First-principles data

crystal; symmetry; system; functional; remark; result; experiment
Mg2ZnPd intermetallic; Fm-3m; (110) facet, thickness t = 11.4 Å; PBE; -; WF 3.98 eV; -
Co2Cu2In3Al3 intermetallic; Pm; -; revPBE; -; formation energy from the elements -0.08 eV/atom; -
CsCl-type iron monoaluminide; -; -; PBEsol; -; magnetic moment 0.35 μB per atom; -
O2 S1 Zn3; Imm2; (100) facet, thickness t = 5.2 Å; PBE; -; calculated minimum direct band gap 1.942 eV; -
NaCrS2; R-3m; Cl substituting for S, under -3% of biaxial strain in the (0001) plane, 1 in 14; PET-OMat-S (machine-learned potential); -; energy of substitution -0.27 eV; -
gallium aluminum arsenide (GaAl5As6); Cm; -; PET-OMat-S (machine-learned potential); -; formation energy from the elements -0.45 eV/atom; -
BiAs; C2/m; (100) surface, 3.6 Å film; PBE; doubtful; density of states within about 0.2 eV of the Fermi energy 0.086 states/eV per atom; -
Ga4AlAs4Sb; Imm2; (100) surface, 4.1 Å film; PET-OMat-S (machine-learned potential); -; E_surf 0.44 J m-2; -
zinc-blende boron phosphide; -; O dopant on a P site, on 1 of 27 sublattice sites; r2SCAN; -; "net spin magnetization integrated over the cell 0.999 μB; maximum site-projected spin moment 0.312 μB"; -
cesium manganese phosphide (CsMn2P2); I4/mmm; (101) facet, thickness t = 11.1 Å; PBEsol; -; magnetic moment 0.91 μB per atom; -
In2PAs; R3m; (11-20) surface, 8.5 Å film; PBEsol; -; calculated band gap 1.03 eV; -
Ti2AlN MAX phase; -; (11-20) facet, thickness t = 4.4 Å; PBEsol; -; "mean nearest-neighbour (NN) spacing 2.162 Å; separation of the film's two opposite outermost atomic planes 2.874 Å; minimum interatomic distance 1.922 Å"; -
Cu2Al3; P-3m1; (10-10) surface, 14.4 Å film; PBEsol; doubtful: it includes the strain energy of another functional's geometry; E_surf 1.62 J m-2; -
HfZr2Se6; R-3; sheet, 2 layers; PBE; -; direction-averaged hole mass mh (harmonic mean) 0.182 m_e; -
alpha-CdSO4; Pmn21; -; PBEsol; -; atomic volume 12.3 Å³ per atom; volume 12.12 Å³/atom (diffraction)
TaAl3; -; (100) film, about 8 Å thick; PW91; -; density of states within about 0.2 eV of the Fermi energy 0.528 states/eV per atom; -
B20 RhSn; -; (001) facet, thickness t = 10.2 Å; LDA; -; "mean nearest-neighbour (NN) spacing 2.621 Å; separation of the film's two opposite outermost atomic planes 8.583 Å; minimum interatomic distance 2.578 Å"; -
Ti2InN MAX phase; -; -; r2SCAN; -; density of states within about 0.4 eV of the Fermi energy 0.503 states/eV per atom; -
B2 In1 P3; Imm2; (100) facet, thickness t = 6.8 Å; LDA; -; electron affinity χ 4.73 eV; -
Ta2W intermetallic; P4/mmm; Hf dopant on a Ta site (next to 8 Ta), on 1 of 16 sublattice sites; PBE; -; density of states within about 0.4 eV of the Fermi energy 0.946 states/eV per atom; -
InGaAlAs3; P3m1; (11-20) surface, 4.2 Å film; PBE; -; "mean nearest-neighbour (NN) spacing 2.464 Å; separation of the film's two opposite outermost atomic planes 2.890 Å; minimum interatomic distance 2.419 Å"; -
Ag3Ir intermetallic; Pm-3m; -; PBEsol; -; "volumetric mass density 13.52 g cm⁻³; mean nearest-neighbour (NN) spacing 2.819 Å; unit cell dimension a 3.987 Å; average bond length from Ir to its 12 closest atoms 2.819 Å; average bond length from Ag to its 12 closest atoms 2.819 Å"; -
Sc4O3S3; R32; -; PBE; -; formation energy from the elements -2.51 eV/atom; -
indium gallium telluride (InGaTe5); I-4; -; PBEsol; -; calculated minimum direct band gap 0.935 eV; -
Ge1 Si1 Ti1; C2/c; (001) facet, thickness t = 10.9 Å; PBEsol; -; density of states within about 0.2 eV of the Fermi energy 0.682 states/eV per atom; -
C2 Hf3 N1; -; thin film exposing the (001) face, thickness ≈ 14 Å; PBEsol; -; "unit cell dimension a 3.230 Å; mean nearest-neighbour (NN) spacing 2.217 Å; distance between the outermost atomic planes 11.35 Å"; -
LiAg2; P2/m; (001) surface, 20.2 Å film; optB86b-vdW; doubtful: it includes the strain energy of another functional's geometry; E_surf 0.88 J m-2; -
zirconium monosulfide (ZrS); -; thin film exposing the (10-10) face, thickness ≈ 12 Å; r2SCAN; -; density of states within about 0.2 eV of the Fermi energy 0.452 states/eV per atom; -
Th2Al; -; (101) film, about 9 Å thick, with Au for the outermost Al; PBEsol; doubtful; density of states within about 0.2 eV of the Fermi energy 1.309 states/eV per atom; -
orthorhombic ruthenium ditelluride; -; (100) facet, thickness t = 10.7 Å; PBE; -; "mean nearest-neighbour (NN) spacing 2.586 Å; separation of the film's two opposite outermost atomic planes 10.27 Å; minimum interatomic distance 2.522 Å"; -
cadmium zinc mercury telluride (Cd2ZnHgTe4); Cm; -; PBEsol; -; "polycrystalline P-wave velocity 3.181 km/s; polycrystalline shear wave velocity 1.580 km/s; Debye temperature from elastic constants 165.3 K"; -
HfZrTi4N6; C2/m; C substituting for N (next to 1 Hf, 3 Ti and 2 Zr), 16.7% C; r2SCAN; -; "unit cell dimension a 15.98 Å; cell length b 3.096 Å; c 5.368 Å; mean dopant-site bond length (CN = 6) 2.191 Å; per-atom volume change ΔV/V0 1.259 %"; -